Simulation summary

Within GGA-PBE, Ni4Au2Ge7 (nickel gold germanide) (C2/m, No. 12) is found to have a total magnetic moment per atom of 0.00 μB per atom.
Ba3IrCr2O9 (barium iridium chromium oxide) (P6_3/mmc, No. 194) was studied in r²SCAN, where its total magnetic moment per atom equals 0.00 μB per atom.
Within r²SCAN, Fe6Co6PtNi intermetallic (P4mm, No. 99) (+0.5% (100) biaxial strain) is found to have a total magnetic moment per atom of 2.15 μB per atom.
Within GGA-PBEsol, LiFe6SnGe3 (lithium iron tin germanide) (R3m, No. 160) (-2.4% biaxial strain in (0001), no Poisson relaxation) (remark: doubtful) is found to have a total magnetic moment per atom of 0.83 μB per atom.
Co2Nb2O7 (cobalt niobium oxide) (C2/c, No. 15) was studied in r²SCAN, where its total magnetic moment per atom equals 0.00 μB per atom.
A 2D sheet of TiFeCl6 (titanium iron chloride) was studied in optB86b-vdW, where its total magnetic moment per atom equals 0.50 μB per atom.
NaTi4Co3O12 (sodium titanium cobalt oxide) (Immm, No. 71) was studied in PBE+U, where its total magnetic moment per atom equals 0.10 μB per atom.
antiperovskite Cr3PtN was studied in GGA-PBEsol, where its total magnetic moment per atom equals 0.21 μB per atom.
NiPt intermetallic (R-3m, No. 166) was studied in vdW-DF-C09, where its total magnetic moment per atom equals 0.51 μB per atom. Experimentally, Ni0.5Pt0.5 (alloy, Fm-3m) has a saturation moment per atom of 0.22 μB (average moment per atom).
FeIn2 (Fmmm) (on the lattice of FeSn2) was studied in LDA (VWN), where its total magnetic moment per atom equals 0.00 μB per atom.
Co3Cu3Sn2 intermetallic (R-3m, No. 166) was studied in GGA-PBE, where its total magnetic moment per atom equals 0.40 μB per atom.
Within LAK, Eu2ZrTiO6 (P4/mmm) is found to have a total magnetic moment per atom of 1.40 μB per atom.
MnFeCoAl (F-43m) was studied in revPBE, where its total magnetic moment per atom equals 0.75 μB per atom. In the lab, MnFeCoAl (F-43m) shows a saturation moment per atom of 0.775 μB (5 K, SQUID magnetometry).
Within PBEsol+U, Cd2MnZnTe4 (cadmium manganese zinc telluride) (Cm, No. 8) is found to have a total magnetic moment per atom of 0.62 μB per atom.
Ce2ZnZrO6 (cerium zinc zirconium oxide) (Fm-3m, No. 225) was studied in r²SCAN, where its total magnetic moment per atom equals 0.20 μB per atom.
MnFe2Co4Ni5 intermetallic (Pmmm, No. 47) (under uniaxial strain of +3.6% in the [001] direction, other dimensions fixed) was studied in r²SCAN+rVV10, where its total magnetic moment per atom equals 1.64 μB per atom.
Sr3FeGe2O8 (C2/c, No. 15) was studied in r²SCAN, where its total magnetic moment per atom equals 0.29 μB per atom.
Co5Pd3 (C2/m) was studied in GGA-PBEsol, where its total magnetic moment per atom equals 1.22 μB per atom.
Within r²SCAN, SrTiO2 (strontium titanium oxide) (R3m, No. 160) is found to have a total magnetic moment per atom of 0.00 μB per atom.
Within GGA-PBE, LaVZn2 (P4/mmm) (remark: not the ground state) is found to have a total magnetic moment per atom of 0.51 μB per atom.
Within r²SCAN, CoAgCu (P3m1) (remark: not the ground state) is found to have a total magnetic moment per atom of 0.61 μB per atom.
Within HSE, La2TiCoS6 (Fm-3m) (remark: doubtful) is found to have a total magnetic moment per atom of 0.10 μB per atom.
Eu3Rh8C6 (europium rhodium carbide) (Fmmm, No. 69) was studied in PBE+U, where its total magnetic moment per atom equals 1.24 μB per atom.
Within DFT-LDA, L10 NiFe (+2.4% (001) biaxial strain) is found to have a total magnetic moment per atom of 1.58 μB per atom. In experiments on unstrained Fe0.5Ni0.5 (alloy, Fm-3m), the saturation moment per atom is 1.56 μB (single crystal, 300 K, disordered, volume magnetization).